1. ScPd₁₄Ag [P4/mmm, no. 123], neutral Pd-site vacancy (site 4 of 5), 32-atom cell, from the pure elements: BEEF-vdW (remark: doubtful: it includes the strain energy of another functional's geometry) ΔE_f 0.91 eV
2. Pd₂AgZn [P4/mmm, no. 123], neutral antisite Ag on the Pd sublattice, 32-atom cell: r2SCAN mean density of states in a window of roughly ±0.4 eV centred on E_F 0.237 states/eV per atom
3. BaCaGa2Si2 [P63/mmc], neutral Ba vacancy, 36-atom cell: PBEsol+D3(BJ) mean density of states in a window of roughly ±0.4 eV centred on E_F 0.353 states/eV per atom
4. La₆IrP₂Se₃ [P1̄, no. 2]: r2SCAN length of lattice vector a 4.266 angstrom, lattice constant b 8.738 angstrom, c-axis lattice parameter 9.602 angstrom
5. RaAgPoF [P4/nmm]: HSE06 computed energy band gap 1.30 eV
6. Ga₂Se₂Te [I4₁md, no. 109], Ge substitutional on Ga, 1 in 16: r2SCAN+D3(BJ)-ATM total magnetic moment per cell 1 μ_B, maximum local spin moment 0.209 μ_B
7. TaIr [Pmma, no. 51], Pt substitutional on Ir (site 2 of 2), 1 in 12: r2SCAN mean density of states in a window of roughly ±0.4 eV centred on E_F 0.703 states/eV per atom
8. CuAu-ordered CuInS₂, Cr substitutional on In, 1 in 8: HSE06 computed largest energy gap near the Fermi level 0.611 eV, computed E_gap (HOMO-LUMO) 0.611 eV, total magnetic moment per cell 3 μ_B, maximum local spin moment 3.173 μ_B; vs experimental value: undoped CuInS2 (chalcopyrite, I-42d): band gap = 1.53 eV (single crystal, 300 K, spectroscopic ellipsometry)
9. CsRbV₂N₄ [F4̄3m, no. 216]: HSE06 E_f -0.84 eV per atom
10. InGaAl3P5 [Imm2]: MACE-MPA-0+D3(BJ) (machine-learned potential) min. optical phonon freq. at Γ (imag. as negative) 64.32 1/cm
11. C11b Ti₂Pd, Fe substitutional on Pd, 1 in 9: OFR2 (remark: doubtful: it includes the strain energy of another functional's geometry) substitutional energy 1.02 eV
12. L12 UIr₃: r2SCAN mean density of states in a window of roughly ±0.2 eV centred on E_F 0.983 states/eV per atom, average Fermi velocity 2.620 10⁵ m/s
13. NaBaScSi₂O₇ [P2₁/m, no. 11], N substitutional on O (site 1 of 5), 1 in 14: PBEsol total magnetic moment per cell 1 μ_B, maximum local spin moment 0.518 μ_B
14. MnNi3Ga2 [P-3m1]: r2SCAN-L magnetic moment per atom 0.68 μB per atom
15. Pt₃TeS₅, neutral S-site vacancy (site 5 of 5) in a sheet, 27-atom cell, from the pure elements: r2SCAN+D3(BJ)-ATM+SOC (remark: doubtful: it includes the strain energy of another functional's geometry) ΔE_f 2.51 eV
16. (100)-oriented K₃InBr₄ surface [I4/mmm, no. 139], 13.1 Å film: HSE03 ionization potential (IP) 5.01 eV